Computed values

ScPt$_{5}$Pd$_{2}$ in C2/m by LDA -> density of states within about 0.4 eV of the Fermi level 0.921 states/eV per atom
K$_{3}$WS$_{4}$(001) slab in I$\bar{4}$3m, 15.2 Å film by r2SCAN+SOC -> density of states within about 0.2 eV of the Fermi level 0.743 states/eV per atom
Zr$_{2}$V$_{3}$Pt(10$\bar{1}$0) slab in P6$_{3}$/mmc, 13.2 Å film by r2SCAN+SOC -> work function 3.64 eV
NbCl$_{4}$ in C2/m by r2SCAN+D3(BJ) -> density 3.217 g/cm³, mean distance to the nearest neighbour 2.374 Å, lattice constant a 11.73 Å, lattice constant b 6.796 Å, lattice constant c 8.155 Å, β of the conventional cell 131.8 ° [lab value: density = 3.2 g/cm³ (monoclinic, 298 K), b = 6.823 Å (X-ray diffraction, on the paper's own axes)]
VWSn(101) slab in I4/mmm, 12.5 Å film by HISS -> computed band gap 0.00 eV
Ni$_{12}$Zn$_{3}$Ge in Im$\bar{3}$m by r2SCAN (remark: doubtful: it includes the strain energy of another functional's geometry) -> energy of mixing from Ni3Ge and Ni3Zn in the Pm-3m structure -0.199 meV/atom
SnGeS$_{2}$Se$_{2}$ in P2$_{1}$/m, 2D form, 3 layers by r2SCAN (remark: doubtful) -> ionization potential 6.44 eV
Cu6Zn5Al in C2/m, Mn substituting for Cu (next to 1 Al and 7 Zn), 1 in 18 by PBEsol -> density of states within about 0.4 eV of the Fermi level 0.273 states/eV per atom, spin polarisation near the Fermi level -13.94 %, net spin moment of the cell 3.549 μB, largest spin moment on one atom 3.212 μB
Y$_{2}$Pt$_{3}$CuGe$_{4}$ in P$\bar{4}$m2, neutral Pt vacancy defect (Vac$_\text{Pt}$) (4-fold site), 30-atom cell by HSE06 -> density of states within about 0.4 eV of the Fermi level 0.341 states/eV per atom
BaScAuS$_{3}$ in Cmcm by PBEsol -> lattice constant a 3.937 Å, lattice constant b 13.43 Å, lattice constant c 9.885 Å
CdZn$_{2}$O$_{3}$ in Fmmm by MACE-MPA-0 (machine-learned potential) -> volume 11.5 Å³/atom
Ti5Ru8Al3 in P2/m, neutral Ti vacancy (next to 1 Al, 8 Ru and 5 Ti), 32-atom cell, from the pure elements by HSE06 (remark: doubtful: it includes the strain energy of another functional's geometry) -> formation energy 6.15 eV
NiFe(001) slab in I4$_{1}$/amd, 12.4 Å film by HSE06 -> magnetic moment 2.04 μB/atom
InGa6AlSb8 in P1, neutral In-on-Ga antisite (site 6 of 6), 32-atom cell, from the pure elements by PBEsol -> formation energy 0.13 eV
Ag$_{2}$TeI$_{4}$(100) slab in I4/m, 12.0 Å film by SCAN+rVV10 -> ionization potential 6.26 eV
BaPdCl4 in Pbcn, (010) surface, 12.4 Å film by PBEsol -> ionization potential 5.64 eV
MnAsSe$_{4}$ in C2/m, 2D form, 1 layer by rVV10 -> mean distance to the nearest neighbour 2.509 Å, height between the outermost atoms 3.006 Å, lattice constant a 3.592 Å, lattice constant b 6.401 Å
Mg$_{6}$TiO$_{8}$ in Fm$\bar{3}$m, neutral O vacancy defect (Vac$_\text{O}$) (6-fold site), 30-atom cell, from the pure elements by r2SCAN+rVV10 -> formation energy 7.47 eV
Sr$_{3}$PtSn$_{3}$ in P$\bar{1}$, Sn-site Sb (Sb$_\text{Sn}$) (next to 1 Pt and 1 Sn), 1 in 12 by r2SCAN+D3(BJ)-ATM (remark: doubtful: it includes the strain energy of another functional's geometry) -> substitution energy -0.64 eV
PdNi$_{2}$S$_{4}$ in I4$_{1}$/amd, neutral Ni vacancy defect (Vac$_\text{Ni}$), 28-atom cell by N12 -> density of states within about 0.4 eV of the Fermi level 0.615 states/eV per atom
double perovskite LiLa$_{2}$SbO$_{6}$(010) slab, 8.6 Å film by r2SCAN -> surface energy 1.24 J/m2
MgSc$_{2}$Hf(10$\bar{1}$0) slab in R$\bar{3}$m, 5.5 Å film by HSE12 -> density of states within about 0.2 eV of the Fermi level 0.718 states/eV per atom
Ti$_{3}$Au$_{4}$(100) slab in I4/mmm, 8.4 Å film by r2SCAN -> surface energy 1.89 J/m2
Ru$_{2}$Si(010) slab in Pnma, 6.0 Å film by PBEsol -> work function 4.91 eV
Mg$_{2}$RuIn in Cmcm by PBEsol -> volume 19.1 Å³/atom
Ni$_{2}$CuSn$_{4}$(10$\bar{1}$1) slab in R$\bar{3}$m, 3.6 Å film by PBEsol -> surface energy 0.91 J/m2
Ga$_{4}$BP$_{5}$(11$\bar{2}$0) slab in R3m, 5.6 Å film by HSE06 -> mean distance to the nearest neighbour 2.199 Å, distance between the film's outermost nuclei 4.390 Å, shortest distance between two atoms 1.812 Å
BaSiF$_{6}$(110) slab in Fm$\bar{3}$m, 9.0 Å film by r2SCAN -> electron affinity 1.82 eV
La3Ga5SnO14 in P321 by PBEsol -> formation energy -2.50 eV/atom
VCoSi in Pnma by TPSS -> density of states within about 0.4 eV of the Fermi level 0.706 states/eV per atom
Nb$_{6}$Al$_{7}$ in R$\bar{3}$m by PBEsol -> density of states within about 0.4 eV of the Fermi level 0.593 states/eV per atom
Mo$_{2}$S$_{3}$Te in C2/m, 2D form, 2 layers by rVV10 (remark: doubtful) -> electron effective mass 0.69 m_e